How well do first-principles methods describe β-Li3PO4?

Highest zone-center phonon (calculated without LO-TO splitting). Calculations give 1055 cm⁻¹ with r2SCAN, 1056 cm⁻¹ with r²SCAN+rVV10, 1025 cm⁻¹ with PBEsol and 1006 cm⁻¹ with PBE. Experiment gives 1093 cm⁻¹ (powder, infrared absorption).

Volume. Calculations give 9.726 Å³/atom with MACE-MPA-0+D3(BJ) (machine-learned potential), 9.63 Å³/atom with HSE06, 10.29 Å³/atom with BLYP, 9.505 Å³/atom with mBEEF, 9.647 Å³/atom with PBEsol, 9.928 Å³/atom with PBE, 9.47 Å³/atom with r²SCAN+rVV10, 9.58 Å³/atom with r2SCAN, 9.477 Å³/atom with PET-OMat-S+D3(BJ) (machine-learned potential), 10.52 Å³/atom with RPBE, 9.216 Å³/atom with LDA, 9.659 Å³/atom with PET-OMAD-S (machine-learned potential), 10.16 Å³/atom with MACE-MPA-0 (machine-learned potential) and 9.557 Å³/atom with PET-MAD-S 1.6 (machine-learned potential). Measurements give 9.72 Å³/atom (diffraction).

Formation energy. Calculations give -2.588 eV/atom with r2SCAN, -2.618 eV/atom with r²SCAN+rVV10, -2.489 eV/atom with PBEsol, -2.61 eV/atom with the RPA on formation and cohesion (on r²SCAN's orbitals), -2.243 eV/atom with RPBE, -2.436 eV/atom with PBE, -2.617 eV/atom with MACE-MPA-0+D3(BJ) (machine-learned potential), -2.509 eV/atom with HSE06 and -2.438 eV/atom with BLYP. Measurements give -2096 kJ/mol, or -2.715 eV/atom (formation enthalpy, powder, 298.15 K, evaluated thermochemical data).

Density. Calculations give 2.491 g/cm³ with PBEsol, 2.54 g/cm³ with r²SCAN+rVV10, 2.51 g/cm³ with r2SCAN, 2.5 g/cm³ with HSE06 and 2.421 g/cm³ with PBE. In the lab it is 2.46 g/cm³ (lithiophosphate, measured specific gravity), 2.48 g/cm³ (lithiophosphate, X-ray), 2.478 g/cm³ (lithiophosphate) and 2.471 g/cm³ (β, powder, X-ray density, XRD Rietveld refinement).